{"compound": "palladium diphosphide", "space_group": "C2/c", "method": "DFT (LDA)", "remark": "without LO-TO splitting", "highest-frequency Γ mode without LO–TO splitting [1/cm]": 473}
{"compound": "rhombohedral perovskite caesium germanium iodide", "system": "+1% biaxial strain in the (11-20) plane", "method": "DFT-PBEsol", "remark": "without LO-TO splitting", "highest-frequency Γ mode without LO–TO splitting [1/cm]": 134}
{"compound": "GeSi₃", "space_group": "P6̄m2", "system": "+1.5% biaxial strain in the (11-20) plane", "lab value": "Si0.75Ge0.25 (diamond-type random alloy, Fd-3m): highest zone-centre phonon = 502 cm⁻¹ (film, 300 K, Raman scattering)", "method": "optB88-vdW", "remark": "without LO-TO splitting", "highest-frequency Γ mode without LO–TO splitting [1/cm]": 473}
{"compound": "FePd₆Au", "space_group": "P4/mmm", "method": "MACE-MPA-0 (machine-learned potential)", "remark": "without LO-TO splitting", "highest-frequency Γ mode without LO–TO splitting [1/cm]": 204}
{"compound": "AuInO₂", "space_group": "R3̄m", "system": "on the lattice of AgInO2", "method": "DFT (LDA)", "remark": "without LO-TO splitting", "highest-frequency Γ mode without LO–TO splitting [1/cm]": 629}
{"compound": "InGa₃Sb₄", "space_group": "P3m1", "method": "PET-OMat-S (machine-learned potential)", "remark": "without LO-TO splitting", "highest-frequency Γ mode without LO–TO splitting [1/cm]": 202}
{"compound": "CaF2-type nickel disilicide", "system": "+2% biaxial strain in the (111) plane", "method": "SevenNet-l3i5 (machine-learned potential)", "remark": "without LO-TO splitting", "highest-frequency Γ mode without LO–TO splitting [1/cm]": 272}
{"compound": "MgSn3O4", "space_group": "Cm", "method": "r2SCAN+rVV10", "remark": "without LO-TO splitting", "highest-frequency Γ mode without LO–TO splitting [1/cm]": 597}
{"compound": "Ta₂Mo₂O₁₁", "space_group": "R3̄m", "system": "at 2 GPa", "method": "PBE+D3(BJ)", "remark": "without LO-TO splitting", "highest-frequency Γ mode without LO–TO splitting [1/cm]": 1041}
{"compound": "cubic rubidium telluride", "method": "DFT-PBE", "remark": "without LO-TO splitting", "highest-frequency Γ mode without LO–TO splitting [1/cm]": 77}
{"compound": "Zr₃GeO₈", "space_group": "Cmmm", "method": "DFT-PBEsol", "remark": "without LO-TO splitting", "highest-frequency Γ mode without LO–TO splitting [1/cm]": 777}
{"compound": "ditantalum silicide", "space_group": "I4/mcm", "system": "+2% biaxial strain in the (100) plane", "method": "DFT (LDA)", "remark": "without LO-TO splitting", "highest-frequency Γ mode without LO–TO splitting [1/cm]": 416}
{"compound": "α-germanium(IV) nitride", "lab value": "Ge3N4 (Fd-3m): highest zone-centre phonon = 854 cm⁻¹ (polycrystal, Raman)", "method": "DFT-PBEsol", "remark": "without LO-TO splitting", "highest-frequency Γ mode without LO–TO splitting [1/cm]": 876}
{"compound": "w-boron nitride", "system": "-3% biaxial strain in the (10-10) plane, other dimensions held", "lab value": "unstrained BN (hexagonal, AA' stacking, P63/mmc): highest zone-centre phonon = 1367 cm⁻¹ (infrared spectroscopy)", "method": "DFT-PBEsol", "remark": "without LO-TO splitting", "highest-frequency Γ mode without LO–TO splitting [1/cm]": 1170}
{"compound": "Pt₂NI", "space_group": "P4̄m2", "method": "PET-OMAD-S (machine-learned potential)", "remark": "doubtful: it relaxed to a cell whose proportions differ from the given one's by over 8%; without LO-TO splitting", "highest-frequency Γ mode without LO–TO splitting [1/cm]": 629}
{"compound": "NbMnCoAl", "space_group": "F-43m", "method": "MACE-MPA-0 (machine-learned potential)", "remark": "without LO-TO splitting", "highest-frequency Γ mode without LO–TO splitting [1/cm]": 322}